Simulation summary

With HSE06 hybrid DFT, we obtain for orthorhombic NaGe₂N₃ (space group No. 36) a phonon thermal conductivity along a at 300 K from the BTE with HSE06 force constants of 26.87 W/m·K, a bb component of the lattice thermal conductivity tensor at 300 K (BTE with HSE06 force constants) of 33.52 W/m·K, a lattice thermal cond. κ_latt ∥ c (T = 300 K, HSE06, Boltzmann eq.) of 34.15 W/m·K, a phonon MFP at 50% of cumulative κL at 300 K from the HSE06 Boltzmann transport equation of 197.5 nm, a directionally averaged lattice thermal conductivity κL of the isotopically pure crystal at 300 K from the HSE06 phonon BTE of 32.39 W/m·K and a fraction of the scattering of heat-carrying phonons arising from four-phonon (4ph) processes in an HSE06 Boltzmann transport calculation at 300 K of 6.1 %.
With HSE06 hybrid DFT, we obtain for Mg4Nb2O9 (space group P-3c1) a phonon thermal conductivity along a at 300 K from the BTE with HSE06 force constants of 6.95 W/m·K, a bb component of the lattice thermal conductivity tensor at 300 K (BTE with HSE06 force constants) of 6.95 W/m·K, a lattice thermal cond. κ_latt ∥ c (T = 300 K, HSE06, Boltzmann eq.) of 7.47 W/m·K, a phonon MFP at 50% of cumulative κL at 300 K from the HSE06 Boltzmann transport equation of 40.9 nm, a directionally averaged lattice thermal conductivity κL of the isotopically pure crystal at 300 K from the HSE06 phonon BTE of 7.20 W/m·K and a fraction of the scattering of heat-carrying phonons arising from four-phonon (4ph) processes in an HSE06 Boltzmann transport calculation at 300 K of 5.3 %.
Calculations on Mg2OS (space group Pmmn) with HSE06 hybrid DFT yield a phonon thermal conductivity along a at 300 K from the BTE with HSE06 force constants of 7.52 W/m·K, a bb component of the lattice thermal conductivity tensor at 300 K (BTE with HSE06 force constants) of 11.13 W/m·K, a lattice thermal cond. κ_latt ∥ c (T = 300 K, HSE06, Boltzmann eq.) of 5.87 W/m·K, a phonon MFP at 50% of cumulative κL at 300 K from the HSE06 Boltzmann transport equation of 10.1 nm, a directionally averaged lattice thermal conductivity κL of the isotopically pure crystal at 300 K from the HSE06 phonon BTE of 8.39 W/m·K and a fraction of the scattering of heat-carrying phonons arising from four-phonon (4ph) processes in an HSE06 Boltzmann transport calculation at 300 K of 13.6 %.
With HSE06 hybrid DFT, we obtain for cubic Lu₃Os₃Ga₈Sb (space group No. 221) (remark: without scattering by electrons; metallic, and in good metals electrons carry most of the heat; the lattice part leaves out scattering by electrons, so may be too high) a phonon thermal conductivity along a at 300 K from the BTE with HSE06 force constants of 2.71 W/m·K, a bb component of the lattice thermal conductivity tensor at 300 K (BTE with HSE06 force constants) of 2.71 W/m·K, a lattice thermal cond. κ_latt ∥ c (T = 300 K, HSE06, Boltzmann eq.) of 2.71 W/m·K, a directionally averaged lattice thermal conductivity κL of the isotopically pure crystal at 300 K from the HSE06 phonon BTE of 2.72 W/m·K and a largest principal value of the lattice thermal conductivity tensor at 300 K (HSE06, phonon BTE) of 2.71 W/m·K.
Calculations on chalcopyrite CuAlSe2 (space group I-42d) with HSE06 hybrid DFT yield a phonon thermal conductivity along a at 300 K from the BTE with HSE06 force constants of 5.18 W/m·K, a bb component of the lattice thermal conductivity tensor at 300 K (BTE with HSE06 force constants) of 5.18 W/m·K, a lattice thermal cond. κ_latt ∥ c (T = 300 K, HSE06, Boltzmann eq.) of 5.82 W/m·K, a phonon MFP at 50% of cumulative κL at 300 K from the HSE06 Boltzmann transport equation of 146.2 nm, a directionally averaged lattice thermal conductivity κL of the isotopically pure crystal at 300 K from the HSE06 phonon BTE of 5.43 W/m·K and a fraction of the scattering of heat-carrying phonons arising from four-phonon (4ph) processes in an HSE06 Boltzmann transport calculation at 300 K of 15.1 %.
With HSE06 hybrid DFT, we obtain for PdCrF6 (space group P-1) (remark: without scattering by spins) a phonon thermal conductivity along a at 300 K from the BTE with HSE06 force constants of 9.17 W/m·K, a bb component of the lattice thermal conductivity tensor at 300 K (BTE with HSE06 force constants) of 7.47 W/m·K, a lattice thermal cond. κ_latt ∥ c (T = 300 K, HSE06, Boltzmann eq.) of 11.09 W/m·K, a directionally averaged lattice thermal conductivity κL of the isotopically pure crystal at 300 K from the HSE06 phonon BTE of 9.41 W/m·K and a largest principal value of the lattice thermal conductivity tensor at 300 K (HSE06, phonon BTE) of 11.86 W/m·K.
With HSE06 hybrid DFT, we obtain for pyrochlore Sm₂Sn₂O₇ a phonon thermal conductivity along a at 300 K from the BTE with HSE06 force constants of 3.82 W/m·K, a bb component of the lattice thermal conductivity tensor at 300 K (BTE with HSE06 force constants) of 3.82 W/m·K, a lattice thermal cond. κ_latt ∥ c (T = 300 K, HSE06, Boltzmann eq.) of 3.82 W/m·K, a phonon MFP at 50% of cumulative κL at 300 K from the HSE06 Boltzmann transport equation of 57.2 nm, a directionally averaged lattice thermal conductivity κL of the isotopically pure crystal at 300 K from the HSE06 phonon BTE of 3.86 W/m·K and a fraction of the scattering of heat-carrying phonons arising from four-phonon (4ph) processes in an HSE06 Boltzmann transport calculation at 300 K of 14.7 %.
Calculations on Mg2ZnN2 (space group I4/mmm) with HSE06 hybrid DFT yield a phonon thermal conductivity along a at 300 K from the BTE with HSE06 force constants of 47.76 W/m·K, a bb component of the lattice thermal conductivity tensor at 300 K (BTE with HSE06 force constants) of 47.76 W/m·K, a lattice thermal cond. κ_latt ∥ c (T = 300 K, HSE06, Boltzmann eq.) of 46.35 W/m·K, a phonon MFP at 50% of cumulative κL at 300 K from the HSE06 Boltzmann transport equation of 99.0 nm, a directionally averaged lattice thermal conductivity κL of the isotopically pure crystal at 300 K from the HSE06 phonon BTE of 55.20 W/m·K and a fraction of the scattering of heat-carrying phonons arising from four-phonon (4ph) processes in an HSE06 Boltzmann transport calculation at 300 K of 4.8 %.
Calculations on monoclinic AgGe₃Te₄ (space group No. 6) with HSE06 hybrid DFT (remark: without scattering by electrons; metallic, and in good metals electrons carry most of the heat; the lattice part leaves out scattering by electrons, so may be too high) yield a phonon thermal conductivity along a at 300 K from the BTE with HSE06 force constants of 0.77 W/m·K, a bb component of the lattice thermal conductivity tensor at 300 K (BTE with HSE06 force constants) of 1.12 W/m·K, a lattice thermal cond. κ_latt ∥ c (T = 300 K, HSE06, Boltzmann eq.) of 0.55 W/m·K, a directionally averaged lattice thermal conductivity κL of the isotopically pure crystal at 300 K from the HSE06 phonon BTE of 0.86 W/m·K and a largest principal value of the lattice thermal conductivity tensor at 300 K (HSE06, phonon BTE) of 1.12 W/m·K.
Calculations on rhombohedral Mg₂GaCr₃S₈ (space group No. 166) with HSE06 hybrid DFT (remark: without scattering by spins) yield a phonon thermal conductivity along a at 300 K from the BTE with HSE06 force constants of 11.41 W/m·K, a bb component of the lattice thermal conductivity tensor at 300 K (BTE with HSE06 force constants) of 11.41 W/m·K, a lattice thermal cond. κ_latt ∥ c (T = 300 K, HSE06, Boltzmann eq.) of 10.67 W/m·K, a directionally averaged lattice thermal conductivity κL of the isotopically pure crystal at 300 K from the HSE06 phonon BTE of 11.29 W/m·K and a largest principal value of the lattice thermal conductivity tensor at 300 K (HSE06, phonon BTE) of 11.41 W/m·K.
With HSE06 hybrid DFT, we obtain for rhombohedral CdAl₄As₄Se (space group No. 160) a phonon thermal conductivity along a at 300 K from the BTE with HSE06 force constants of 21.46 W/m·K, a bb component of the lattice thermal conductivity tensor at 300 K (BTE with HSE06 force constants) of 21.46 W/m·K, a lattice thermal cond. κ_latt ∥ c (T = 300 K, HSE06, Boltzmann eq.) of 5.89 W/m·K, a phonon MFP at 50% of cumulative κL at 300 K from the HSE06 Boltzmann transport equation of 78.9 nm, a directionally averaged lattice thermal conductivity κL of the isotopically pure crystal at 300 K from the HSE06 phonon BTE of 16.41 W/m·K and a fraction of the scattering of heat-carrying phonons arising from four-phonon (4ph) processes in an HSE06 Boltzmann transport calculation at 300 K of 15.2 %.
Calculations on CaSc2O4 (space group Pnma) with HSE06 hybrid DFT yield a phonon thermal conductivity along a at 300 K from the BTE with HSE06 force constants of 4.64 W/m·K, a bb component of the lattice thermal conductivity tensor at 300 K (BTE with HSE06 force constants) of 11.02 W/m·K, a lattice thermal cond. κ_latt ∥ c (T = 300 K, HSE06, Boltzmann eq.) of 4.64 W/m·K, a phonon MFP at 50% of cumulative κL at 300 K from the HSE06 Boltzmann transport equation of 19.6 nm, a directionally averaged lattice thermal conductivity κL of the isotopically pure crystal at 300 K from the HSE06 phonon BTE of 6.80 W/m·K and a fraction of the scattering of heat-carrying phonons arising from four-phonon (4ph) processes in an HSE06 Boltzmann transport calculation at 300 K of 10.0 %.
With HSE06 hybrid DFT, we obtain for tetragonal Ga₃AlP₄ (space group No. 121) a phonon thermal conductivity along a at 300 K from the BTE with HSE06 force constants of 58.31 W/m·K, a bb component of the lattice thermal conductivity tensor at 300 K (BTE with HSE06 force constants) of 58.31 W/m·K, a lattice thermal cond. κ_latt ∥ c (T = 300 K, HSE06, Boltzmann eq.) of 58.79 W/m·K, a phonon MFP at 50% of cumulative κL at 300 K from the HSE06 Boltzmann transport equation of 839.8 nm, a directionally averaged lattice thermal conductivity κL of the isotopically pure crystal at 300 K from the HSE06 phonon BTE of 60.16 W/m·K and a fraction of the scattering of heat-carrying phonons arising from four-phonon (4ph) processes in an HSE06 Boltzmann transport calculation at 300 K of 7.3 %.
With HSE06 hybrid DFT, we obtain for rhombohedral Lu₂GeTe (space group No. 166) (remark: without scattering by electrons; metallic, and in good metals electrons carry most of the heat; the lattice part leaves out scattering by electrons, so may be too high) a phonon thermal conductivity along a at 300 K from the BTE with HSE06 force constants of 10.66 W/m·K, a bb component of the lattice thermal conductivity tensor at 300 K (BTE with HSE06 force constants) of 10.66 W/m·K, a lattice thermal cond. κ_latt ∥ c (T = 300 K, HSE06, Boltzmann eq.) of 8.93 W/m·K, a directionally averaged lattice thermal conductivity κL of the isotopically pure crystal at 300 K from the HSE06 phonon BTE of 10.29 W/m·K and a largest principal value of the lattice thermal conductivity tensor at 300 K (HSE06, phonon BTE) of 10.66 W/m·K.
With HSE06 hybrid DFT, we obtain for monoclinic CaGd₂Te₄ (space group No. 10) (remark: without scattering by spins) a phonon thermal conductivity along a at 300 K from the BTE with HSE06 force constants of 2.49 W/m·K, a bb component of the lattice thermal conductivity tensor at 300 K (BTE with HSE06 force constants) of 3.16 W/m·K, a lattice thermal cond. κ_latt ∥ c (T = 300 K, HSE06, Boltzmann eq.) of 1.84 W/m·K, a directionally averaged lattice thermal conductivity κL of the isotopically pure crystal at 300 K from the HSE06 phonon BTE of 2.44 W/m·K and a largest principal value of the lattice thermal conductivity tensor at 300 K (HSE06, phonon BTE) of 3.16 W/m·K.
With HSE06 hybrid DFT, we obtain for Tb2TeS2 (space group Immm) a phonon thermal conductivity along a at 300 K from the BTE with HSE06 force constants of 4.45 W/m·K, a bb component of the lattice thermal conductivity tensor at 300 K (BTE with HSE06 force constants) of 4.15 W/m·K, a lattice thermal cond. κ_latt ∥ c (T = 300 K, HSE06, Boltzmann eq.) of 2.19 W/m·K, a phonon MFP at 50% of cumulative κL at 300 K from the HSE06 Boltzmann transport equation of 16.9 nm, a directionally averaged lattice thermal conductivity κL of the isotopically pure crystal at 300 K from the HSE06 phonon BTE of 3.63 W/m·K and a fraction of the scattering of heat-carrying phonons arising from four-phonon (4ph) processes in an HSE06 Boltzmann transport calculation at 300 K of 27.4 %.
Calculations on orthorhombic Mg₂InAsN₄ (space group No. 31) with HSE06 hybrid DFT yield a phonon thermal conductivity along a at 300 K from the BTE with HSE06 force constants of 42.45 W/m·K, a bb component of the lattice thermal conductivity tensor at 300 K (BTE with HSE06 force constants) of 32.43 W/m·K, a lattice thermal cond. κ_latt ∥ c (T = 300 K, HSE06, Boltzmann eq.) of 43.44 W/m·K, a phonon MFP at 50% of cumulative κL at 300 K from the HSE06 Boltzmann transport equation of 462.5 nm, a directionally averaged lattice thermal conductivity κL of the isotopically pure crystal at 300 K from the HSE06 phonon BTE of 40.01 W/m·K and a fraction of the scattering of heat-carrying phonons arising from four-phonon (4ph) processes in an HSE06 Boltzmann transport calculation at 300 K of 2.3 %.
Calculations on Cu3ScO6 (space group Cmmm) with HSE06 hybrid DFT (remark: without scattering by spins, k-mesh untested) yield a phonon thermal conductivity along a at 300 K from the BTE with HSE06 force constants of 10.93 W/m·K, a bb component of the lattice thermal conductivity tensor at 300 K (BTE with HSE06 force constants) of 9.89 W/m·K, a lattice thermal cond. κ_latt ∥ c (T = 300 K, HSE06, Boltzmann eq.) of 11.26 W/m·K, a directionally averaged lattice thermal conductivity κL of the isotopically pure crystal at 300 K from the HSE06 phonon BTE of 10.73 W/m·K and a largest principal value of the lattice thermal conductivity tensor at 300 K (HSE06, phonon BTE) of 11.26 W/m·K.
Calculations on PbSb2O6-type CaSb2O6 (space group P-31m) with HSE06 hybrid DFT yield a phonon thermal conductivity along a at 300 K from the BTE with HSE06 force constants of 16.95 W/m·K, a bb component of the lattice thermal conductivity tensor at 300 K (BTE with HSE06 force constants) of 16.95 W/m·K, a lattice thermal cond. κ_latt ∥ c (T = 300 K, HSE06, Boltzmann eq.) of 5.52 W/m·K, a phonon MFP at 50% of cumulative κL at 300 K from the HSE06 Boltzmann transport equation of 46.0 nm, a directionally averaged lattice thermal conductivity κL of the isotopically pure crystal at 300 K from the HSE06 phonon BTE of 13.30 W/m·K and a fraction of the scattering of heat-carrying phonons arising from four-phonon (4ph) processes in an HSE06 Boltzmann transport calculation at 300 K of 4.6 %.
Calculations on orthorhombic CaBeSe₂ (space group No. 43) with HSE06 hybrid DFT yield a phonon thermal conductivity along a at 300 K from the BTE with HSE06 force constants of 3.65 W/m·K, a bb component of the lattice thermal conductivity tensor at 300 K (BTE with HSE06 force constants) of 2.83 W/m·K, a lattice thermal cond. κ_latt ∥ c (T = 300 K, HSE06, Boltzmann eq.) of 2.43 W/m·K, a phonon MFP at 50% of cumulative κL at 300 K from the HSE06 Boltzmann transport equation of 15.7 nm, a directionally averaged lattice thermal conductivity κL of the isotopically pure crystal at 300 K from the HSE06 phonon BTE of 3.03 W/m·K and a fraction of the scattering of heat-carrying phonons arising from four-phonon (4ph) processes in an HSE06 Boltzmann transport calculation at 300 K of 9.5 %.
With HSE06 hybrid DFT, we obtain for orthorhombic ScGaN₂ (space group No. 26) a phonon thermal conductivity along a at 300 K from the BTE with HSE06 force constants of 50.46 W/m·K, a bb component of the lattice thermal conductivity tensor at 300 K (BTE with HSE06 force constants) of 37.00 W/m·K, a lattice thermal cond. κ_latt ∥ c (T = 300 K, HSE06, Boltzmann eq.) of 50.03 W/m·K, a phonon MFP at 50% of cumulative κL at 300 K from the HSE06 Boltzmann transport equation of 108.7 nm, a directionally averaged lattice thermal conductivity κL of the isotopically pure crystal at 300 K from the HSE06 phonon BTE of 46.86 W/m·K and a fraction of the scattering of heat-carrying phonons arising from four-phonon (4ph) processes in an HSE06 Boltzmann transport calculation at 300 K of 3.0 %.
With HSE06 hybrid DFT, we obtain for Zn2GaO2N (space group Cmc21) a phonon thermal conductivity along a at 300 K from the BTE with HSE06 force constants of 34.59 W/m·K, a bb component of the lattice thermal conductivity tensor at 300 K (BTE with HSE06 force constants) of 38.33 W/m·K, a lattice thermal cond. κ_latt ∥ c (T = 300 K, HSE06, Boltzmann eq.) of 40.80 W/m·K, a phonon MFP at 50% of cumulative κL at 300 K from the HSE06 Boltzmann transport equation of 223.7 nm, a directionally averaged lattice thermal conductivity κL of the isotopically pure crystal at 300 K from the HSE06 phonon BTE of 39.88 W/m·K and a fraction of the scattering of heat-carrying phonons arising from four-phonon (4ph) processes in an HSE06 Boltzmann transport calculation at 300 K of 7.0 %.
With HSE06 hybrid DFT, we obtain for cubic Ba₂ScSbO₆ (space group No. 225) a phonon thermal conductivity along a at 300 K from the BTE with HSE06 force constants of 8.33 W/m·K, a bb component of the lattice thermal conductivity tensor at 300 K (BTE with HSE06 force constants) of 8.33 W/m·K, a lattice thermal cond. κ_latt ∥ c (T = 300 K, HSE06, Boltzmann eq.) of 8.33 W/m·K, a phonon MFP at 50% of cumulative κL at 300 K from the HSE06 Boltzmann transport equation of 52.5 nm, a directionally averaged lattice thermal conductivity κL of the isotopically pure crystal at 300 K from the HSE06 phonon BTE of 8.37 W/m·K and a fraction of the scattering of heat-carrying phonons arising from four-phonon (4ph) processes in an HSE06 Boltzmann transport calculation at 300 K of 8.0 %.
Calculations on monoclinic Cu₂ZnSnTe₂Se₂ (space group No. 5) with HSE06 hybrid DFT yield a phonon thermal conductivity along a at 300 K from the BTE with HSE06 force constants of 5.21 W/m·K, a bb component of the lattice thermal conductivity tensor at 300 K (BTE with HSE06 force constants) of 5.52 W/m·K, a lattice thermal cond. κ_latt ∥ c (T = 300 K, HSE06, Boltzmann eq.) of 5.58 W/m·K, a phonon MFP at 50% of cumulative κL at 300 K from the HSE06 Boltzmann transport equation of 105.4 nm, a directionally averaged lattice thermal conductivity κL of the isotopically pure crystal at 300 K from the HSE06 phonon BTE of 5.42 W/m·K and a fraction of the scattering of heat-carrying phonons arising from four-phonon (4ph) processes in an HSE06 Boltzmann transport calculation at 300 K of 13.4 %.
With HSE06 hybrid DFT, we obtain for monoclinic CdP₄ (space group No. 14) a phonon thermal conductivity along a at 300 K from the BTE with HSE06 force constants of 0.56 W/m·K, a bb component of the lattice thermal conductivity tensor at 300 K (BTE with HSE06 force constants) of 1.31 W/m·K, a lattice thermal cond. κ_latt ∥ c (T = 300 K, HSE06, Boltzmann eq.) of 1.15 W/m·K, a phonon MFP at 50% of cumulative κL at 300 K from the HSE06 Boltzmann transport equation of 2.4 nm, a directionally averaged lattice thermal conductivity κL of the isotopically pure crystal at 300 K from the HSE06 phonon BTE of 1.01 W/m·K and a fraction of the scattering of heat-carrying phonons arising from four-phonon (4ph) processes in an HSE06 Boltzmann transport calculation at 300 K of 23.9 %.
With HSE06 hybrid DFT, we obtain for rhombohedral Hg₄SeS₃ (space group No. 160) (remark: without scattering by electrons; metallic, and in good metals electrons carry most of the heat; the lattice part leaves out scattering by electrons, so may be too high) a phonon thermal conductivity along a at 300 K from the BTE with HSE06 force constants of 1.22 W/m·K, a bb component of the lattice thermal conductivity tensor at 300 K (BTE with HSE06 force constants) of 1.22 W/m·K, a lattice thermal cond. κ_latt ∥ c (T = 300 K, HSE06, Boltzmann eq.) of 1.33 W/m·K, a directionally averaged lattice thermal conductivity κL of the isotopically pure crystal at 300 K from the HSE06 phonon BTE of 1.26 W/m·K and a largest principal value of the lattice thermal conductivity tensor at 300 K (HSE06, phonon BTE) of 1.33 W/m·K.
With HSE06 hybrid DFT, we obtain for MnCrF5 (space group C2/c) (remark: without scattering by spins) a phonon thermal conductivity along a at 300 K from the BTE with HSE06 force constants of 3.03 W/m·K, a bb component of the lattice thermal conductivity tensor at 300 K (BTE with HSE06 force constants) of 1.42 W/m·K, a lattice thermal cond. κ_latt ∥ c (T = 300 K, HSE06, Boltzmann eq.) of 2.13 W/m·K, a directionally averaged lattice thermal conductivity κL of the isotopically pure crystal at 300 K from the HSE06 phonon BTE of 2.24 W/m·K and a largest principal value of the lattice thermal conductivity tensor at 300 K (HSE06, phonon BTE) of 3.16 W/m·K.
Calculations on zinc-blende ZnTe with HSE06 hybrid DFT yield a phonon thermal conductivity along a at 300 K from the BTE with HSE06 force constants of 17.35 W/m·K, a bb component of the lattice thermal conductivity tensor at 300 K (BTE with HSE06 force constants) of 17.35 W/m·K, a lattice thermal cond. κ_latt ∥ c (T = 300 K, HSE06, Boltzmann eq.) of 17.35 W/m·K, a phonon MFP at 50% of cumulative κL at 300 K from the HSE06 Boltzmann transport equation of 351.8 nm, a directionally averaged lattice thermal conductivity κL of the isotopically pure crystal at 300 K from the HSE06 phonon BTE of 18.01 W/m·K and a fraction of the scattering of heat-carrying phonons arising from four-phonon (4ph) processes in an HSE06 Boltzmann transport calculation at 300 K of 19.1 %. Experimentally, it has a thermal conductivity of 0.18 W/(cm K), or 18 W/(m K) (300 K, lattice part) and a thermal conductivity of 18 W/(m K) (300 K).
Calculations on Lu3Au3Bi4 (space group I-43d) with HSE06 hybrid DFT yield a phonon thermal conductivity along a at 300 K from the BTE with HSE06 force constants of 0.89 W/m·K, a bb component of the lattice thermal conductivity tensor at 300 K (BTE with HSE06 force constants) of 0.89 W/m·K, a lattice thermal cond. κ_latt ∥ c (T = 300 K, HSE06, Boltzmann eq.) of 0.89 W/m·K, a phonon MFP at 50% of cumulative κL at 300 K from the HSE06 Boltzmann transport equation of 30.6 nm, a directionally averaged lattice thermal conductivity κL of the isotopically pure crystal at 300 K from the HSE06 phonon BTE of 0.89 W/m·K and a fraction of the scattering of heat-carrying phonons arising from four-phonon (4ph) processes in an HSE06 Boltzmann transport calculation at 300 K of 6.4 %.
Calculations on monoclinic CaSb₄O₉ (space group No. 13) with HSE06 hybrid DFT yield a phonon thermal conductivity along a at 300 K from the BTE with HSE06 force constants of 1.92 W/m·K, a bb component of the lattice thermal conductivity tensor at 300 K (BTE with HSE06 force constants) of 1.58 W/m·K, a lattice thermal cond. κ_latt ∥ c (T = 300 K, HSE06, Boltzmann eq.) of 2.90 W/m·K, a phonon MFP at 50% of cumulative κL at 300 K from the HSE06 Boltzmann transport equation of 22.6 nm, a directionally averaged lattice thermal conductivity κL of the isotopically pure crystal at 300 K from the HSE06 phonon BTE of 2.14 W/m·K and a fraction of the scattering of heat-carrying phonons arising from four-phonon (4ph) processes in an HSE06 Boltzmann transport calculation at 300 K of 11.1 %.
Calculations on rhombohedral HgCdSeS (space group No. 160) with HSE06 hybrid DFT yield a phonon thermal conductivity along a at 300 K from the BTE with HSE06 force constants of 2.47 W/m·K, a bb component of the lattice thermal conductivity tensor at 300 K (BTE with HSE06 force constants) of 2.47 W/m·K, a lattice thermal cond. κ_latt ∥ c (T = 300 K, HSE06, Boltzmann eq.) of 1.86 W/m·K, a phonon MFP at 50% of cumulative κL at 300 K from the HSE06 Boltzmann transport equation of 21.7 nm, a directionally averaged lattice thermal conductivity κL of the isotopically pure crystal at 300 K from the HSE06 phonon BTE of 2.29 W/m·K and a fraction of the scattering of heat-carrying phonons arising from four-phonon (4ph) processes in an HSE06 Boltzmann transport calculation at 300 K of 37.9 %.
Calculations on NpTi2O6 (space group C2/m) with HSE06 hybrid DFT (remark: without scattering by spins) yield a phonon thermal conductivity along a at 300 K from the BTE with HSE06 force constants of 5.04 W/m·K, a bb component of the lattice thermal conductivity tensor at 300 K (BTE with HSE06 force constants) of 8.43 W/m·K, a lattice thermal cond. κ_latt ∥ c (T = 300 K, HSE06, Boltzmann eq.) of 5.21 W/m·K, a directionally averaged lattice thermal conductivity κL of the isotopically pure crystal at 300 K from the HSE06 phonon BTE of 6.35 W/m·K and a largest principal value of the lattice thermal conductivity tensor at 300 K (HSE06, phonon BTE) of 8.43 W/m·K.